MgZnO2 (Pmn21) was studied in PBE+D3(BJ), where its hole effective mass (harmonic mean over directions) equals 0.929 mₑ.

Within PBE+D3(BJ), tetragonal MgCu2SnS4 (I-4) (+1.5% strain applied along the [001] axis) is found to have a CBM effective mass of 0.13 mₑ.

Within PBE, Ge5SiN8 (R-3m) (+3% biaxial strain in the (0001) plane) (remark: doubtful) is found to have an E_strain of 28.71 meV/atom.

Within TPSS, monoclinic B6N5P (Cm) is found to have a N(E) within ~0.4 eV of EF of 0.105 states/eV per atom.

monoclinic ZnSiSe3 (Cm) (at 0.5 GPa) was studied in rVV10, where its atomic volume equals 24.1 Å3/atom.

Sn2PbSi5 (Pm) was studied in optB86b-vdW (remark: doubtful), where its N(E) within ~0.2 eV of EF equals 0.034 states/eV per atom.

wurtzite BP ((0001)-plane biaxial strain: +1%) was studied in r2SCAN, where its lowest Γ-point phonon frequency excluding acoustic modes (imaginary reported as negative) equals 223.2 cm-1.

tetragonal CuMn2O3 (I4/mmm) was studied in PBE, where its calculated energy gap equals 0.00 eV.

AgIn (P4/mmm) was studied in PBEsol, where its atomic volume equals 19.8 Å3/atom.

Within LDA, SnGe2Si3N8 (C2/m) (+3.6% uniaxial strain along [100], other dimensions held) is found to have a calculated energy gap of 0.98 eV.

GaBAs2 (R3m) was studied in PET-MAD-S 1.6 (machine-learned potential) (remark: without LO-TO splitting), where its highest Γ-point phonon frequency equals 634 cm-1.

MoW3S8 (R3m) was studied in PBE+D3(BJ), where its unit-cell parameter a equals 6.313 Å, its unit-cell edge length c equals 18.07 Å, its crystal density equals 7.221 g/cc, its nearest-neighbor distance averaged over all atoms equals 2.404 Å, its distance from sulfur to the closest atom in its first coordination shell equals 2.403 Å and its first-shell S bond distance (max.) equals 2.410 Å.

trigonal Hg2Zn2S3Se (P3m1) was studied in RPBE, where its atomic volume equals 25.6 Å3/atom.

rhombohedral SrAl2ZrO6 (R32) (at 12 GPa) was studied in WC, where its calculated lowest direct band-gap energy E_dir equals 3.628 eV.

trigonal NbSn2S3Se3 (P3m1) ((0001)-plane biaxial strain: -1.5%) was studied in PBE+D3(BJ), where its atomic volume equals 21.8 Å3/atom.

Within HSEsol, trigonal Sc2InN3 (P-3m1) ((0001)-plane biaxial strain: +3%) is found to have a calculated energy gap of 2.15 eV.

cubic Ba2TiPbO6 (Fm-3m) was studied in PBEsol (remark: without LO-TO splitting), where its highest Γ-point phonon frequency equals 731 cm-1.

Within GFN1-xTB (tight binding), trigonal Ge6O (P-31m) (at 20 GPa) (remark: doubtful: it relaxed to a cell whose proportions differ from the given one's by over 8%) is found to have an atomic volume of 15.9 Å3/atom.

orthorhombic ThSi (Pnma) was studied in r²SCAN+SOC, where its atomic volume equals 24.3 Å3/atom. In experiments on it, the volume is 24.08 Å³/atom (diffraction).

tetragonal MnGe2 (I4/mcm) was studied in PBEsol, where its atomic volume equals 14.2 Å3/atom.

Mg3Cu2O4Cl2 (I4/mmm) was studied in r2SCAN, where its unit-cell parameter a equals 3.717 Å, its unit-cell edge length c equals 21.23 Å, its crystal density equals 3.792 g/cc, its nearest-neighbor distance averaged over all atoms equals 2.135 Å, its distance from magnesium to the closest atom in its first coordination shell equals 2.279 Å and its first-shell Mg bond distance (max.) equals 2.357 Å.

cubic FeMo7 (Im-3m) was studied in EAM (force field), where its Hill-averaged shear modulus GH equals 116.2 GPa, its isotropic Young's modulus in the Voigt–Reuss–Hill (VRH) scheme equals 298.9 GPa, its C11 equals 395.2 GPa, its C12 equals 153.1 GPa, its C44 equals 113.0 GPa and its Poisson's ratio (Voigt–Reuss–Hill average) equals 0.287.

1T-HfS2 was studied in LDA, where its atomic volume equals 20.7 Å3/atom.

Within GFN1-xTB (tight binding), orthorhombic AlB6N7 (Fmm2) (at 4 GPa) is found to have an atomic volume of 8.7 Å3/atom.